DFT results

At the r2SCAN level, orthorhombic lithium copper vanadate shows a total magnetic moment per atom of 0.14 μ_B/atom. In experiments on it, the saturation moment per atom is 0.1643 μB (single crystal, in a saturating field, along c, 1.3 K, pulsed-field magnetisation).

At the r2SCAN level, LiTlCrF₆ in P3̄ shows a total magnetic moment per atom of 0.00 μ_B/atom.

According to LDA (VWN), a 2D form of MnBr₂ (manganous bromide) (biaxially strained in plane by +0.5%) has a total magnetic moment per atom of 1.67 μ_B/atom.

According to r2SCAN, YMn6Sn6 in P6/mmm (on the lattice of ZrMn6Sn6) has a total magnetic moment per atom of 1.07 μ_B/atom.